First-principles data

Q: What does GGA-PBEsol give for the rhombohedral Al5P3As2(11-20) surface [R3m] (5.9 Å slab)?
A: The calculated bandgap is 0.26 eV.

Q: What does PBEsol+D3(BJ) give for monoclinic GaIn5As3P3 [Pm] (remark: doubtful: the gap is so narrow that the bands may be inverted)?
A: The average electron effective mass is 0.02 m_e.

Q: What does PET-OMat-S (machine-learned potential) give for a neutral Cl-on-Br antisite defect (Cl_Br) in tetragonal K2BrCl [P4/mmm] (32-atom simulation cell, with respect to the elemental phases)?
A: The ΔE_f is -0.47 eV.

Q: What does SevenNet-l3i5+D3(BJ) (machine-learned potential) give for a neutral Li interstitial (Li_i) in tetragonal Al2Ga5InN8 [I-4m2] (32-atom simulation cell, with respect to the elemental phases)?
A: The ΔE_f is 0.91 eV.

Q: What does GGA-PBEsol give for the (11-20) surface of CuFe [R-3m] (4.9 Å film)?
A: The work function φ is 4.35 eV.

Q: What does GGA-PBEsol give for the (110) surface of MoCoSi [F-43m] (5.8 Å film)?
A: The work function φ is 4.81 eV.

Task: estimate the DFT-LDA result for a neutral Ga-on-Al antisite defect (Ga_Al) in tetragonal Al2GaInSb4 [I-42m] (32-atom simulation cell, with respect to the elemental phases).
Answer: ΔE_f 0.13 eV

Q: What does HSEsol give for the (11-20) surface of Cd2HgS2Te [P3m1] (6.4 Å film)?
A: The valence band maximum below the vacuum level is 6.16 eV.

Task: estimate the r2SCAN meta-GGA result for cubic disodium molybdate (remark: doubtful: it includes the strain energy of another functional's geometry).
Answer: ΔH_f -2.29 eV/atom
Experiment gives it a formation enthalpy of -1466 kJ/mol (powder, 298.15 K, solution calorimetry in NaOH solution).

Task: estimate the GGA-PBE result for a Sr dopant on a K site (Sr_K) (site 2 of 3) in rhombohedral K5Cl4Br [R-3m] (dopant: Sr, 6.67%).
Answer: length of lattice vector a 4.605 Å, cell length c 56.13 Å, average bond length at the dopant site (6 nearest neighbors) 2.974 Å and change in average atomic volume 2.583 %

Q: What does GGA-PBE give for the orthorhombic Cs2Se3(1 0 0) surface [Cmc21] (8.1 Å slab)?
A: The average nearest-neighbor distance is 2.873 Å, the slab thickness between the outermost nuclei is 7.420 Å and the shortest interatomic distance is 2.377 Å.

Q: What does GGA-PBE give for a neutral vacant In site (Va_In) (site 1 of 3) in monoclinic AlIn3P3As [Pm] (32-atom host supercell)?
A: The mean radial shift ⟨Δr⟩ of the defect's first neighbours (negative if inward) is -0.167 Å and the largest displacement magnitude among host-lattice atoms is 0.288 Å.

Task: estimate the r2SCAN meta-GGA result for the monoclinic Lu4S5O(1 0 0) surface [C2] (19.6 Å slab).
Answer: average nearest-neighbor distance 2.417 Å, slab thickness between the outermost nuclei 18.01 Å and shortest interatomic distance 2.131 Å

Task: estimate the r2SCAN meta-GGA result for the rhombohedral InGdN2(11-20) surface [R-3m] (3.5 Å slab).
Answer: net magnetic moment μ 1.75 μB per atom

Task: estimate the HSE06 hybrid DFT result for a (0001) slab of hexagonal trilithium bismuthide (Li3Bi) [P63/mmc] (8.5 Å slab).
Answer: valence band maximum below the vacuum level 3.38 eV
Experimentally, Li3Bi (Fm-3m) has an ionisation energy of 3.6 eV (photoemissive threshold).

Task: estimate the GGA-PBEsol result for a free-standing 2D crystal of GaBiS3.
Answer: E_vac − E_CBM 4.74 eV

Q: What does GGA-PBEsol give for the (11-20) surface of InGaSbBi [R3m] (6.8 Å film)?
A: The average nearest-neighbor distance is 2.739 Å, the slab thickness between the outermost nuclei is 5.328 Å and the shortest interatomic distance is 2.667 Å.

Task: estimate the GGA-PBEsol result for a sheet of ZrSnS2Se2.
Answer: density of states within about 0.4 eV of the Fermi energy 0.184 states/eV per atom

Task: estimate the HSEsol result for cubic sodium iodide (NaI) [Fm-3m].
Answer: calculated bandgap 4.65 eV
Experiment gives NaI (Fm-3m) a band gap of 5.89 eV.

Q: What does GGA-PBEsol give for an As dopant on a Sb site (As_Sb) in hexagonal MgKSb [P63mc] (site fraction 1/8)?
A: The length of lattice vector a is 4.761 Å, the cell length c is 11.61 Å, the average bond length at the dopant site (3 nearest neighbors) is 2.632 Å and the change in average atomic volume is -2.112 %.

Task: estimate the PET-OMat-S (machine-learned potential) result for Y2Sc3Al3N8 [Pmm2].
Answer: ΔH_f -1.45 eV/atom

Task: estimate the optB88-vdW+U result for tetragonal CuSnO2 [P4mm].
Answer: calculated bandgap 0.00 eV

Q: What does GGA-PBEsol give for PdCo2S4 [Fd-3m]?
A: The volumetric mass density is 5.589 g cm⁻³, the average nearest-neighbor distance is 2.232 Å, the length of lattice vector a is 9.428 Å and the average distance from Pd to its 4 nearest neighbors is 2.292 Å.

Task: estimate the GGA-PBE result for trigonal GaAuTe2 [P3m1].
Answer: length of lattice vector a 4.517 Å and cell length c 7.241 Å

Task: estimate the GGA-PBE result for CrGaS2Br2 [Pmm2].
Answer: net magnetic moment μ 0.50 μB per atom

Task: estimate the WC result for the trigonal InCu2ScO4(11-20) surface [P-3m1] (4.8 Å slab).
Answer: E_vac − E_CBM 3.63 eV

Task: estimate the r2SCAN meta-GGA result for a (1 0 1) slab of tetragonal iron hemiboride (Fe2B) [I4/mcm] (4.8 Å slab).
Answer: work function φ 4.27 eV
Experimentally, Fe2B (I4/mcm) has a work function of 3.3 eV.

Q: What does PBE+D3 give for a neutral P vacancy in Al2PAs [R3m] (28-atom cell, from the pure elements) (remark: doubtful: it includes the strain energy of another functional's geometry)?
A: The ΔE_f is 4.35 eV.

Q: What does PET-OMat-S (machine-learned potential) give for Cs2ZrCl6 [Fm-3m]?
A: The ΔH_f is -2.21 eV/atom.
As measured, it has a formation enthalpy of -1992 kJ/mol, or -2.294 eV/atom (298 K).

Task: estimate the rev-vdW-DF2 result for orthorhombic MoWO6 [Pmc21].
Answer: hole effective mass m_h* harmonically averaged over directions 1.752 m_e

Task: estimate the r2SCAN meta-GGA result for a Br dopant on a S site (Br_S) (next to 1 Pt and 2 Sn) in a sheet of Pt2SnS6 (site fraction 1/18).
Answer: E_vac − E_CBM 4.79 eV

Q: What does PBE+D3(BJ) give for monoclinic TiZrS6 [Pm]?
A: The calculated minimum direct energy gap is 0.637 eV.